{"formula": "rhombohedral HfSnS2", "sg": "#166", "case": "(10-10) surface plane, t_film = 10.0 Å", "xc": "r2SCAN+SOC", "remark": "doubtful: it includes the strain energy of another functional's geometry", "γ_surf [J m⁻²]": 0.9}
{"formula": "monoclinic NaFeO2", "sg": "#7", "case": "Mn dopant on a Fe site, 1 out of 8", "xc": "PBEsol+DMFT", "maximum long-time d-shell magnetic moment in the paramagnetic phase [μB]": 4.656, "largest instantaneous d-electron local moment [μB]": 4.687}
{"formula": "tetragonal Mg4ZnSn3", "sg": "#123", "case": "(110) surface plane, t_film = 4.5 Å", "xc": "rev-vdW-DF2", "remark": "doubtful: it includes the strain energy of another functional's geometry", "γ_surf [J m⁻²]": 0.6}
{"formula": "cubic TiAs", "sg": "#198", "case": "(001) surface plane, t_film = 10.0 Å", "xc": "r2SCAN+SOC", "remark": "doubtful: it includes the strain energy of another functional's geometry", "γ_surf [J m⁻²]": 1.1}
{"formula": "orthorhombic AuAg14Zn", "sg": "#38", "case": "neutral vacancy on the Ag sublattice (site 5 of 7), 32-atom supercell", "xc": "r2SCAN", "mean density of states in a window of roughly ±0.4 eV centred on E_F [states/eV per atom]": 0.233}
{"formula": "monoclinic RbSO2H", "sg": "#12", "case": "N dopant on an O site (site 2 of 3), 1 out of 16", "xc": "SCAN0", "theoretical electronic gap between occupied and empty levels [eV]": 3.433, "total spin magnetic moment of the cell [μB]": 1, "largest atomic spin magnetic moment [μB]": 0.538}
{"formula": "In5Ga2As7", "sg": "P1", "xc": "N12", "remark": "doubtful: the k-points may have missed a band edge, or a crossing of bands", "theoretical electronic gap between occupied and empty levels [eV]": 0.065}
{"formula": "orthorhombic Ba2Ga3Sn5", "sg": "#21", "xc": "r2SCAN", "mean density of states in a window of roughly ±0.4 eV centred on E_F [states/eV per atom]": 0.387}
{"formula": "tetragonal Pt4PdZn5", "sg": "#123", "case": "(110) surface plane, t_film = 4.0 Å", "xc": "HSE06", "mean density of states in a window of roughly ±0.2 eV centred on E_F [states/eV per atom]": 0.235}
{"formula": "TaNb2Ir", "sg": "P42/mmc", "case": "neutral Ta vacancy, 32-atom cell", "xc": "HSE06", "mean density of states in a window of roughly ±0.4 eV centred on E_F [states/eV per atom]": 0.498}
{"formula": "monoclinic Y6SbP2S3", "sg": "#12", "case": "Te dopant on a P site, 25% Te substitution", "xc": "r2SCAN+SOC", "mean density of states in a window of roughly ±0.4 eV centred on E_F [states/eV per atom]": 0.337}
{"formula": "tetragonal Ba2Cu3BiO6", "sg": "#123", "case": "neutral vacancy on the Bi sublattice, 48-atom cell, chemical potentials of the pure elements", "xc": "r2SCAN", "remark": "doubtful", "formation energy E_f [eV]": 4.0}
{"formula": "orthorhombic RuRh5Al6", "sg": "#71", "case": "Ga dopant on an Al site (next to 6 Rh and 2 Ru), 1 out of 12", "xc": "r2SCAN", "ΔE_sub [eV]": 0.9}
{"formula": "monoclinic CsCuCdSe2", "sg": "#12", "case": "neutral vacancy on the Cd sublattice, 30-atom cell, chemical potentials of the pure elements", "xc": "r2SCAN", "formation energy E_f [eV]": 2.1}
{"formula": "cubic VMoMn4", "sg": "#216", "case": "neutral vacancy on the Mo sublattice, 24-atom supercell", "xc": "r2SCAN", "average outward movement of the atoms coordinating the defect site [Å]": -0.053, "maximum host-atom displacement [Å]": 0.098}
{"formula": "monoclinic In4Al4N2As5P", "sg": "#8", "xc": "PET-MAD-S 1.6 (machine-learned potential)", "B_0 [GPa]": 74}
{"formula": "rhombohedral WCo", "sg": "#166", "case": "(10-10) surface plane, t_film = 6.2 Å", "xc": "PBEsol", "work function Φ [eV]": 4.8}
{"formula": "orthorhombic CuSbSe", "sg": "#31", "case": "(100) surface plane, t_film = 9.6 Å", "xc": "r2SCAN", "mean density of states in a window of roughly ±0.2 eV centred on E_F [states/eV per atom]": 0.348}
{"formula": "tetragonal CaAgAsO4", "sg": "#82", "case": "(100) surface plane, t_film = 11.1 Å", "xc": "PBEsol", "electron affinity χ [eV]": 4.0}
{"formula": "tetragonal Li2O", "sg": "#136", "case": "(001) surface plane, t_film = 4.6 Å", "xc": "rev-vdW-DF2", "remark": "doubtful: it includes the strain energy of another functional's geometry", "γ_surf [J m⁻²]": 1.3}
{"formula": "monoclinic Sr4Bi2O", "sg": "#11", "case": "H dopant on an O site, 1 out of 4", "xc": "r2SCAN+D3(BJ)", "theoretical widest DOS gap near the Fermi level E_F [eV]": 0.356, "theoretical electronic gap between occupied and empty levels [eV]": 0.000}
{"formula": "MgZnO2", "case": "(001) film, about 12 Å thick ({110} on the underlying cubic axes)", "xc": "LDA", "electron affinity χ [eV]": 5.0}
{"formula": "cubic ZrCo4Au", "sg": "#216", "case": "Ir dopant on a Co site, 1 out of 16", "xc": "PET-OMat-S (machine-learned potential)", "ΔE_sub [eV]": -0.2}
{"formula": "tetragonal RhCo2Ni", "sg": "#139", "xc": "r2SCAN", "mean density of states in a window of roughly ±0.2 eV centred on E_F [states/eV per atom]": 0.790, "⟨v_F⟩ [10⁵ m/s]": 3.504, "electron spin polarization in an energy window around E_F [%]": -62.23, "largest atomic spin magnetic moment [μB]": 2.097}
{"formula": "tetragonal Ti2Te", "sg": "#139", "case": "neutral interstitial H atom, 27-site supercell, μ_Ti at the Ti-rich limit", "xc": "LDA", "remark": "doubtful: it includes the strain energy of another functional's geometry", "formation energy E_f [eV]": -0.7}
{"formula": "trigonal Ti3IrCo2", "sg": "#164", "case": "(10-10) surface plane, t_film = 7.3 Å", "xc": "BEEF-vdW", "magnetic moment per atom [Bohr magnetons per atom]": 0.0}
{"formula": "HfZr3O8", "sg": "Pm", "xc": "LDA", "remark": "doubtful: it includes the strain energy of another functional's geometry", "excess enthalpy over a mechanical mixture of Pnma HfO2 and Pnma ZrO2 [meV per atom]": 0.861}
{"formula": "monoclinic NbNi2Te2Se", "sg": "#11", "case": "nanosheet, layer count 1", "xc": "r2SCAN+D3(BJ)", "enthalpy of formation [eV per atom]": -0.4}
{"formula": "CdS", "sg": "R3m", "case": "(11-20) surface, 8.2 Å film", "experimental value": "CdS (P63mc): ionisation energy 7.26 eV (photoemission)", "xc": "r2SCAN", "E_vac − E_VBM [eV]": 6.3}
{"formula": "orthorhombic Cd5Hg2S6Se", "sg": "#44", "case": "neutral Cd antisite on the Hg site (next to 4 S), 28-atom cell, chemical potentials of the pure elements", "xc": "OFR2", "remark": "doubtful: it includes the strain energy of another functional's geometry", "formation energy E_f [eV]": -1.0}
{"formula": "hexagonal Y2Fe3Al", "sg": "#194", "case": "(10-10) surface plane, t_film = 13.4 Å", "xc": "HSE06", "mean density of states in a window of roughly ±0.2 eV centred on E_F [states/eV per atom]": 0.402, "electron spin polarization in an energy window around E_F [%]": -5.70, "largest atomic spin magnetic moment [μB]": 3.184}
{"formula": "PdAl", "sg": "P213", "case": "As substituting for Al, 1 in 16", "xc": "PBEsol", "remark": "doubtful", "ΔE_sub [eV]": 1.1}